Simulation summary

| formula | space group | system | method | remark | result | experiment |
|---|---|---|---|---|---|---|
| Pb3HfNb2O9 | Cmmm | -3% biaxial strain in the (001) plane | DFT (r2SCAN) | - | near-Fermi-level density of states (DOS, window half-width ≈ 0.4 eV) 0.291 states/eV per atom | - |
| C2 Ta1 Ti3 | P63/mmc | - | DFT-PBEsol | - | near-Fermi-level density of states (DOS, window half-width ≈ 0.4 eV) 0.592 states/eV per atom | - |
| As1 Bi2 Cl1 Lu2 | P3m1 | 1 GPa | LDA+SOC | - | near-Fermi-level density of states (DOS, window half-width ≈ 0.4 eV) 0.668 states/eV per atom | - |
| Ca3 Fe1 N3 | P63/m | biaxially strained by +1% in the (0001) plane, cell otherwise fixed | AM05 | - | near-Fermi-level density of states (DOS, window half-width ≈ 0.4 eV) 0.328 states/eV per atom; maximum local spin moment 1.737 μ_B | - |
| AlBAs2 | Cm | - | DFT (LDA) | - | near-Fermi-level density of states (DOS, window half-width ≈ 0.4 eV) 0.151 states/eV per atom | - |
| Ge10 Si1 Sn1 | Pm | sheared by +2.25% between the [001] and [010] axes | DFT (r2SCAN) | - | near-Fermi-level density of states (DOS, window half-width ≈ 0.4 eV) 0.032 states/eV per atom; total energy per atom referenced to zero strain 1.732 meV/atom; stress in shear 1.046 GPa | - |
| Pb4C3Ge | P63mc | - | DFT (LDA) | - | near-Fermi-level density of states (DOS, window half-width ≈ 0.4 eV) 0.182 states/eV per atom | - |
| Cu2 S3 Sn1 | Cm | uniaxially strained by -2% along [100] | DFT (LDA) | - | near-Fermi-level density of states (DOS, window half-width ≈ 0.4 eV) 0.357 states/eV per atom | - |
| Si3C2Ge | Cm | -2.4% biaxial strain in the (001) plane, other dimensions held | DFT-PBEsol | - | near-Fermi-level density of states (DOS, window half-width ≈ 0.4 eV) 0.147 states/eV per atom; ⟨σ_∥⟩ (tension positive) -9.216 GPa | - |
| Au1 Co2 Sn1 | P-6m2 | ferromagnetically ordered | LAK | - | near-Fermi-level density of states (DOS, window half-width ≈ 0.4 eV) 0.538 states/eV per atom; spin polarization P close to the Fermi level -39.36 %; maximum local spin moment 1.619 μ_B | - |
| WGeSi | Amm2 | +2% uniaxial strain along [010], other dimensions held | AM05 | doubtful | near-Fermi-level density of states (DOS, window half-width ≈ 0.4 eV) 0.181 states/eV per atom | - |
| Li2Fe3TeO8 | P63mc | +3% biaxial strain in the (0001) plane | DFT-PBEsol | - | near-Fermi-level density of states (DOS, window half-width ≈ 0.4 eV) 0.504 states/eV per atom; spin polarization P close to the Fermi level -41.76 %; maximum local spin moment 3.769 μ_B | - |
| Nb1 O9 Ru2 Sr3 | Cmmm | - | DFT-PBE | - | near-Fermi-level density of states (DOS, window half-width ≈ 0.4 eV) 0.357 states/eV per atom; spin polarization P close to the Fermi level -39.64 %; maximum local spin moment 1.045 μ_B | - |
| C2 Nb1 Ta1 | P-6 | uniaxially strained by +1.5% along [0001] | DFT-PBEsol | - | near-Fermi-level density of states (DOS, window half-width ≈ 0.4 eV) 0.556 states/eV per atom | - |
| Li2Pd2PtSN8 | C2/m | +0.75% shear strain between [010] and [001] | DFT (r2SCAN) | - | near-Fermi-level density of states (DOS, window half-width ≈ 0.4 eV) 0.545 states/eV per atom | - |
| C3 N3 Ru2 Ta4 | P-62m | (10-10) in-plane biaxial strain of +3% | DFT (r2SCAN) | doubtful | near-Fermi-level density of states (DOS, window half-width ≈ 0.4 eV) 0.541 states/eV per atom | - |
| C1 Hf4 N2 | Cmme | (001) in-plane biaxial strain of -1.6% | DFT-PBEsol | - | near-Fermi-level density of states (DOS, window half-width ≈ 0.4 eV) 0.466 states/eV per atom; total energy per atom referenced to zero strain 9.355 meV/atom; ⟨σ_∥⟩ (tension positive) -7.060 GPa | - |
| S4 Ta1 W1 | P-3m1 | biaxially strained by +2.4% in the (0001) plane, cell otherwise fixed | DFT-PBE | doubtful | near-Fermi-level density of states (DOS, window half-width ≈ 0.4 eV) 0.325 states/eV per atom | - |
| Cr1 N3 Ti2 | C2/m | sheared by +1.5% between the [010] and [001] axes | DFT-PBEsol | - | near-Fermi-level density of states (DOS, window half-width ≈ 0.4 eV) 0.460 states/eV per atom; spin polarization P close to the Fermi level -7.53 %; maximum local spin moment 1.498 μ_B; total energy per atom referenced to zero strain 1.162 meV/atom; stress in shear 2.747 GPa | - |
| spinel Ni3S4 | - | - | DFT-PBE | - | near-Fermi-level density of states (DOS, window half-width ≈ 0.4 eV) 0.563 states/eV per atom | - |
| L10 PdFe | - | ferromagnetic (001) planes stacked antiferromagnetically | DFT-PBEsol | - | near-Fermi-level density of states (DOS, window half-width ≈ 0.4 eV) 1.025 states/eV per atom; maximum local spin moment 2.905 μ_B; ΔE relative to the FM-initialized calculation 72.95 meV per Fe atom | PdFe (P4/mmm): ordered moment = 3.01 μB (for Fe, extrapolated from room temperature to 0 K, by neutron diffraction) |
| Fe2 Ga1 O4 | Imma | (100) in-plane biaxial strain of +1% | WC | doubtful | near-Fermi-level density of states (DOS, window half-width ≈ 0.4 eV) 0.503 states/eV per atom; spin polarization P close to the Fermi level 1.95 % | - |
| Mo2 Nb2 S5 Se3 | P3m1 | biaxially strained by +2.4% in the (0001) plane, cell otherwise fixed | PBE+D3(BJ) | doubtful | near-Fermi-level density of states (DOS, window half-width ≈ 0.4 eV) 0.384 states/eV per atom | - |
| Pd4 S5 Se3 | R3 | (0001) in-plane biaxial strain of +0.8% | DFT (r2SCAN) | - | near-Fermi-level density of states (DOS, window half-width ≈ 0.4 eV) 0.565 states/eV per atom; total energy per atom referenced to zero strain 0.935 meV/atom; ⟨σ_∥⟩ (tension positive) 1.047 GPa | - |